Q: What does PBEsol give for B2 MgAg?
A: The Drude plasma energy (mean over directions) is 8.514 eV, the resistivity times mean free path, ρλ (mean over directions) is 9.128 10⁻¹⁶ Ω m², the Poisson's ratio (Hill average) is 0.311, the longitudinal speed of sound in a polycrystal is 4.312 km/s, the transverse speed of sound in a polycrystal is 2.257 km/s and the elastic Debye temperature is 288.6 K.

Q: What does LDA give for a sheet of 1T'-molybdenum(IV) telluride (layer count 1)?
A: The cleavage energy is 0.33 J/m².

Task: estimate the PBE result for beta-brass (CuZn).
Answer: volume 13.1 Å³ per atom
In the lab, it shows a volume of 12.77 Å³/atom (diffraction).

Q: What does r²SCAN+D3(BJ) give for orthorhombic elemental gallium (Ga) (space group Cmce)?
A: The density of states within about 0.2 eV of the Fermi level is 0.190 states/eV per atom.

Q: What does rigid-ion Morse (force field) give for BaSrTiSnO6 (space group I-4) (remark: doubtful: the cell and its end members may not have kept one structure)?
A: The energy of mixing from Sr2TiSnO6 and Ba2TiSnO6 in the I4/m structure is 4.222 meV/atom.

Q: What does WC give for Bi replacing Ge (Bi_Ge) (next to 1 Ge and 3 Si) in monoclinic ordered Si0.5Ge0.5 (space group Cm) (-1% biaxial strain in the (10-10) plane (cubic {211}), 1 in 27 substituted) (remark: doubtful: it includes the strain energy of another functional's geometry)?
A: The substitution energy is 1.48 eV.

Task: estimate the PET-OMat-S+D3(BJ) (machine-learned potential) result for monoclinic AlGa3Te2Se2 (space group Cm).
Answer: volume 27.1 Å³ per atom

Task: estimate the PBE result for cubic InTiF4(1 1 0) surface (space group P-43m) (film 7.2 angstroms in thickness).
Answer: largest spin moment on one atom 0.887 μB

Task: estimate the r2SCAN result for B2 ScRh(1 1 0) surface (film 13.5 angstroms in thickness).
Answer: work function 4.03 eV

Q: What does rev-vdW-DF2 give for trigonal PtGeSb2Te5 (space group P3m1)?
A: The formation energy is -0.10 eV per atom.

Task: estimate the r2SCAN result for O substituting for N in HfMoCN (space group P3m1) (1 in 9).
Answer: density of states within about 0.4 eV of the Fermi level 0.356 states/eV per atom

Task: estimate the HSE06@PBE result for a neutral Se-on-Te antisite in Mo2Se3Te (space group P3m1) (24-atom cell).
Answer: calculated widest gap near the Fermi level 1.192 eV and calculated gap between filled and empty levels 1.192 eV
Experiment gives Mo2Se3Te (alloy, P63/mmc) an optical gap of 1.42 eV (1 layer, photoluminescence peak).

Q: What does PBEsol give for Ta2WMo2 (space group Fmmm)?
A: The volume is 16.2 Å³ per atom.

Task: estimate the SevenNet-0 (machine-learned potential) result for tetragonal BaCaTi2O6 (space group P4mm).
Answer: volume 12.9 Å³ per atom

Q: What does PBE give for a sheet of TiSn3S7Se?
A: The electron affinity is 5.95 eV.

Q: What does LAK give for rock-salt scandium mononitride(0 0 1) surface (film 18.0 angstroms in thickness)?
A: The ionization potential is 3.88 eV.

Task: estimate the PBEsol result for the (100) surface of rutile VO2 (space group P42/mnm) (11.3 Å film).
Answer: mean distance to the nearest neighbour 1.846 Å, distance between the film's outermost nuclei 11.06 Å and shortest distance between two atoms 1.742 Å

Task: estimate the PBE result for anti-CdI2-type Ti2O (space group P-3m1) (remark: doubtful: it includes the strain energy of another functional's geometry).
Answer: formation energy -1.78 eV per atom

Q: What does SevenNet-0 (machine-learned potential) give for Ti2FeCo2Ga (space group Cmcm)?
A: The volume is 13.0 Å³ per atom.

Task: estimate the WC result for Li3Cd3Ag6Sn4 (space group Cm).
Answer: calculated band gap 0.00 eV

Q: What does r2SCAN give for orthorhombic ordered PtGe0.5Si0.5 (space group Pmc21)?
A: The density of states within about 0.2 eV of the Fermi level is 0.220 states/eV per atom.

Q: What does PBE give for orthorhombic ordered NiGe0.5Si0.5(0 1 0) surface (space group Pmc21) (film 11.3 angstroms in thickness)?
A: The density of states within about 0.2 eV of the Fermi level is 0.516 states/eV per atom.

Q: What does r2SCAN give for hexagonal MoAl5(10-10) surface (space group P6322) (film 12.8 angstroms in thickness)?
A: The density of states within about 0.2 eV of the Fermi level is 0.319 states/eV per atom.

Q: What does PBE give for bcc wolfram(1 1 0) surface (film 6.7 angstroms in thickness)?
A: The work function is 4.84 eV.
When it is measured, the work function is 5.22 eV (bcc, (110) face).